Simulation summary

We ran r²SCAN on monoclinic Zn$_{2}$CdSeTe$_{2}$ (Cm) and found that its calculated E$_{gap}$ is 1.2 eV. When monoclinic Bi$_{2}$Sb$_{2}$SeTe$_{5}$ (Cm) (uniaxial strain ε = +4.5% along [010]) is calculated with PBE+D3(BJ), the a-axis length is 19.73 Å, the length of lattice vector b is 4.476 Å, the lattice parameter c is 7.344 Å, the ρ is 7.140 g/cm^3, the average nearest-neighbor distance ⟨d$_{NN}$⟩ is 3.000 Å and the minimum first-shell distance around Te is 2.964 Å. We ran PBE on Cu2GaAlSe4 (I-4) (-1% uniaxial strain along [001]) and found that its average electron effective mass is 0.07 m_0. We ran PBEsol+U on orthorhombic Zn$_{3}$MgO$_{4}$ (Pmm2) (external pressure of 20 GPa) and found that its calculated direct band gap is 1.822 eV. In experiments on Zn3MgO4 (alloy, P63mc), the band gap is 3.83 eV (film, optical absorption). We ran rSCAN on alpha-NiS (P6$_{3}$/mmc) (+2% biaxial strain parallel to (0001)) and found that its average volume per atom is 13 A^3/atom. Experimentally, unstrained NiS (P63/mmc) has a volume of 13.71 Å³/atom (300 K, diffraction). We ran PBE on orthorhombic InNi$_{2}$Sb (Immm) (external pressure of 8 GPa) and found that its average volume per atom is 15 A^3/atom. When Pb3CdS4 (Pmmm) is calculated with rSCAN (remark: doubtful: it includes the strain energy of another functional's geometry), the E$_{f}$ is -0.7 eV atom⁻¹. When rhombohedral ZnMgO$_{2}$ (R-3m) (-0.8% biaxial strain parallel to (0001)) is calculated with PBE, the lattice strain Δd/d$_{0}$ of the (0001) planes is 0.462 %. We ran vdW-DF-cx on Zr3Ge3N8 (R-3m) and found that its hole effective mass (harmonic mean over directions) is 0.668 m_0. When rhombohedral Sn$_{5}$S$_{2}$Se$_{3}$ (R-3m) is calculated with PBE, the average volume per atom is 27 A^3/atom. We ran PBEsol on HfZrO4 (I-4m2) (+3% shear strain between [110] and [001]) and found that its static k value is 15. Experiment gives Hf0.5Zr0.5O2 (alloy, Pca21) a static permittivity of 36 (10 nm film, 1 kHz, zero bias, oxygen-rich (10 s ozone dose), ferroelectric, small-signal capacitance). We ran PBEsol on MnFeCo6 (P4/mmm) (-0.8% biaxial strain in the (110) plane) (remark: doubtful) and found that its average volume per atom is 10 A^3/atom. We ran PBE0 on rhombohedral AlSc$_{4}$N$_{5}$ (R-3m) and found that its calculated direct band gap is 3.109 eV. When tetragonal HfLi$_{5}$NAs$_{2}$ (P4/mmm) is calculated with MACE-MPA-0 (machine-learned potential), the stiffness matrix element C44 is 44.61 GPa, the ν$_{H}$ is 0.230, the polycrystalline longitudinal sound velocity is 5.411 km s⁻¹, the isotropic aggregate V$_{S}$ is 3.203 km s⁻¹ and the θ$_{D}$^el is 431.6 K. We ran r²SCAN on α-InCuSe$_{2}$ (uniaxial strain ε = -1% along [001]) (remark: doubtful: the gap is so narrow that the bands may be crossed or inverted) and found that its calculated direct band gap is 0.016 eV. In experiments on unstrained InCuSe2 (I-42d), the band gap is 1.05 eV (optical absorption). When NaLiS2 (P3m1) (+1.5% biaxial strain in the (0001) plane) is calculated with PBE, the average volume per atom is 20 A^3/atom. We ran PW91 on Ba2YAg3O6 (P4/mmm) (remark: doubtful) and found that its average DOS within approximately ±0.4 eV of the Fermi level is 0.114 states/eV per atom. When tetragonal NiPtCs$_{4}$H$_{4}$ (P4/mmm) is calculated with MACE-MPA-0 (machine-learned potential), the E$_{f}$ is -0.2 eV atom⁻¹. We ran WC on tetragonal NbLaO$_{4}$ (P-4m2) and found that its average electron effective mass is 0.64 m_0. We ran PBEsol on hexagonal SnTa$_{3}$Se$_{6}$ (P6$_{3}$/mcm) and found that its average volume per atom is 23 A^3/atom. We ran ADP (force field) on cubic Cu (Fm-3m) (external pressure of 6 GPa) and found that its average volume per atom is 11 A^3/atom. Experimentally, Cu (Fm-3m) at ambient pressure has a volume of 11.83 Å³/atom (diffraction). We ran r²SCAN on monoclinic K$_{6}$Si$_{2}$O$_{7}$ (P2$_{1}$/c) (uniaxial strain ε = +1.6% along [010]) and found that its average volume per atom is 17 A^3/atom. In the lab, unstrained K6Si2O7 (P21/c) shows a volume of 17.05 Å³/atom (diffraction). We ran LDA on orthorhombic MnNb (Cmmm) and found that its magnetization M is 0.2 μB per atom. When monoclinic AlGa$_{2}$InP$_{4}$ (Pm) (uniaxial strain ε = -2% along [001]) is calculated with PBE, the average volume per atom is 22 A^3/atom.